* monoclinic ZrSnS3Se (C2/m): r2SCAN volume 24.7 Å³/atom
* CaCuPtSi2 (I-4m2), -1.2% biaxial strain in the (001) plane: PET-OMAD-S (machine-learned potential) volume 16.2 Å³/atom
* tetragonal Mg2YFe2 (I4/mmm): optB88-vdW net magnetic moment 0.63 μB/atom
* rhombohedral BaSb2Al2O7 (R32), under uniaxial strain of -1.2% in the [11-20] direction: r2SCAN energy relative to the unstrained cell 0.710 meV/atom, uniaxial stress, positive in tension -1.089 GPa
* orthorhombic GeAl2O4 (Ama2): AK13 calculated band gap 5.54 eV
* orthorhombic ZrNb3C4 (Cmmm): SOGGA density of states within about 0.2 eV of the Fermi level 0.346 states/eV per atom
* corundum-type Ga2O3: r2SCAN volume 9.7 Å³/atom; vs experimental value: Ga2O3 (C2/m): volume 10.44 Å³/atom (273 K, diffraction)
* cubic Cu7Ge (Fm-3m): MS2 volume 11.6 Å³/atom
* rock-salt GaAs (Fm-3m): PET-OMAD-S (machine-learned potential) formation energy -0.05 eV/atom; vs experimental value: GaAs (cubic, F-43m): formation enthalpy -72 kJ/mol
* trigonal AuCuGa (P3m1): PBEsol lowest optical phonon at the zone centre (negative if imaginary) 40.57 cm⁻¹
* Rb2LiAlF6 (Fm-3m): PET-OMat-S (machine-learned potential) volume 13.9 Å³/atom
* Nb3CoAl3Si2 (P-62m): HSE12 calculated band gap 0.00 eV
* monoclinic SnPtS3Se (Cm): r²SCAN+D3(BJ) mean electron effective mass 0.47 m_e
* monoclinic HgBiOSe (C2), lattice fixed to that of HgBiOS: PBEsol (remark: without LO-TO splitting) highest zone-center phonon frequency 452 cm-1
* trigonal NbSi5C6 (P3m1): PBEsol (remark: without LO-TO splitting) highest zone-center phonon frequency 870 cm-1
* rhombohedral Ni5AuSn6 (R-3), -0.75% biaxial strain parallel to (0001): OFR2 density of states within about 0.4 eV of the Fermi level 0.480 states/eV per atom